DFT results

Calculations on vacancy-ordered double perovskite cesium hexabromostannate with DD-r2SCANH+SOC yield a calculated min. direct gap of 3.749 eV.
Calculations on Sr₆Ca₂N₄Se (R3m) (+0.8% isotropic strain within the (0001) plane) with hybrid DFT (HSE06) yield a calculated min. direct gap of 0.796 eV, an E(ε) − E(0) of 0.819 meV atom⁻¹ and a mean biaxial stress (tension positive) of 0.607 GPa.
Calculations on Cs₃KLi₄O₄ (P1) with evGW@r2SCAN yield a calculated min. direct gap of 3.818 eV.
With HSEsol, we obtain for In₃GaAs₄ (P4̄m2) a calculated min. direct gap of 0.545 eV. In the lab, In0.75Ga0.25As (alloy, F-43m) shows a band gap of 0.57 eV (12 K, band-to-band photoluminescence peak).